the learned potential PET-MAD, at its own relaxed structure and not DFT's run on Zn₃Sb₂ in C2/m finished: equilibrium volume predicted by a machine-learned interatomic potential = 25.47 Å³/atom, MLIP formation energy (MLIP-relaxed structures) = -0.042 eV/atom, energy relative to competing phases from a machine-learning potential at its own optimized geometries = 26 meV/atom; vs experiment: Zn3Sb2 (phase not stated): formation enthalpy = -30.5 kJ/mol (298 K)
DFT-r2SCAN run on (10-12) AgSc(TeO₃)₂ surface in P-3m1 finished: valence band maximum below the vacuum level = 5.78 eV
r2SCAN+rVV10 run on NbMoMn₃P₅ in Pnma finished: calculated band gap = 0.00 eV
an optimally tuned hybrid (PBE-based, with a spin-orbit correction) run on Li₅AsO in P2₁/m finished: calculated energy difference ΔE_g between the smallest direct and fundamental band gaps using the optimally tuned (OT) hybrid = 0.00 eV
DFT-HSE06 run on Be4As2S in P-4m2 finished: calculated direct gap E_g^dir = 1.27 eV
r2SCAN+rVV10 run on Bi₂CuAlS₅ in Cmc2₁, spin-paired calculation finished: volumetric mass density = 5.58 g cm⁻³, cohesive energy per atom = 3.79 eV/atom
DFT-r2SCAN run on Mo₂NiPt₃ in Cm finished: volumetric mass density = 16.02 g cm⁻³, cohesive energy per atom = 5.81 eV/atom, total density of states (TDOS) at E_F = 0.621 per eV per atom
DFT-r2SCAN run on PdGa₂O₅ in Pnnm finished: E_f = -1.40 eV/atom
r2SCAN+U run on MnFe₃In₃RhO₁₂ in P6₃/mmc finished: average volume per atom = 11.5 Å³/atom
an optimally tuned hybrid run on MgSiO₃ in R32 finished: calculated band gap = 8.85 eV; vs experiment: MgSiO3 (enstatite, Pbca): band gap = 8.8 eV (300 K, normal-incidence specular reflectance)
r2SCAN+D4 run on Bi₂Po₂S in R-3m finished: rigidity modulus = 17 GPa, Young's modulus = 42 GPa
r2SCAN+rVV10 run on YBiSnO6 in P321 finished: average volume per atom = 13.2 Å³/atom
DFT-r2SCAN run on CaAl₂O₄ in P2₁/m finished: E_f = -3.34 eV/atom; vs experiment: CaAl2O4 (P21/c): formation enthalpy = -2323 kJ/mol (298 K)
r2SCAN+rVV10 run on SiS2 in P21/c finished: net spin moment = 0.00 μB per atom
DFT-r2SCAN run on Mn2Cu in I4/mmm finished: net spin moment = 0.00 μB per atom
DFT-r2SCAN run on ZnAlN in R3m, no spin finished: E_f = -0.88 eV/atom
r2SCAN+U run on MnMoO4 in I41md finished: current spin polarization P (maximized over direction) = 0.00 %, maximum altermagnetic splitting ΔE_max = 0.00 eV, average altermagnetic spin splitting = 0.000 eV, energy of the lowest non-altermagnetic order relative to the lowest altermagnetic order = -99.1 meV per magnetic atom
DFT-r2SCAN run on Fe6AlGe in P4/mmm finished: E_f = -0.13 eV/atom
DFT-r2SCAN run on Mg₄CdS₅ in I-4m2 finished: volumetric mass density = 2.65 g cm⁻³, energy above the lowest-energy combination of other phases = 27 meV/atom, cohesive energy per atom = 3.75 eV/atom
DFT-HSE06 run on SiO2 in C2/m finished: calculated band gap = 8.46 eV; vs experiment: SiO2 (amorphous, fused silica): band gap = 9.0 eV (298 K)
DFT-HSE06 run on Sr₂V₃O₉ in Cc finished: calculated band gap = 3.22 eV
r2SCAN+rVV10 run on Pt2In2Te5 in P2/m finished: volumetric mass density = 7.19 g cm⁻³, energy above the lowest-energy combination of other phases = 110 meV/atom, cohesive energy per atom = 3.68 eV/atom, total density of states (TDOS) at E_F = 0.14 per eV per atom
r2SCAN+U run on CoMn3O4 in Amm2 finished: incompressibility = 116 GPa
diffusion Monte Carlo on cohesion (with LDA's fixed nodes) run on BaSe3 in P-421m finished: atomisation energy per atom calculated with diffusion QMC = 3.60 eV/atom
DFT-r2SCAN run on Sc₂TiSi in I-4 finished: volumetric mass density = 3.46 g cm⁻³, energy above the lowest-energy combination of other phases = 103 meV/atom, cohesive energy per atom = 4.80 eV/atom, total density of states (TDOS) at E_F = 0.65 per eV per atom
r2SCAN+rVV10 run on Cr2Bi3 in P-3m1 finished: largest site-resolved magnetic moment = 3.08 μ_B, volume magnetization μ_0M = 0.00 T, Fermi-level spin polarization magnitude = 0.00 %
DFT-r2SCAN run on CuNi₃Fe₅Cr₃O₁₆ in Cm finished: largest site-resolved magnetic moment = 3.75 μ_B, volume magnetization μ_0M = 0.04 T, energy change from FM to the most stable non-FM ordering = -197 meV per magnetic atom
DFT-r2SCAN run on Gd₂IrO₅ in P2₁/c finished: volumetric mass density = 10.02 g cm⁻³, energy above the lowest-energy combination of other phases = 82 meV/atom, cohesive energy per atom = 6.29 eV/atom, total density of states (TDOS) at E_F = 0.30 per eV per atom
DFT-r2SCAN run on CrHf₃N₅ in P-1 finished: average volume per atom = 12.1 Å³/atom
vdW-DF3-opt2 run on orthorhombic SnSe in Pnma finished: average volume per atom = 26.8 Å³/atom; vs experiment: SnSe (Fm-3m): volume = 27.27 Å³/atom (diffraction)
r2SCAN+DMFT at 600 K with a fixed double counting run on half-Heusler TiPdSb, double counting: fixed, bands: r2scan, kelvin: 600 finished: magnetic-ion character at the poorer band edge in DMFT, set to 0 if gapless or if a wide band determines the gap = 0.00 %
DFT-r2SCAN run on (111) Ta₂BC surface in Cmcm finished: E_vac − E_F = 3.99 eV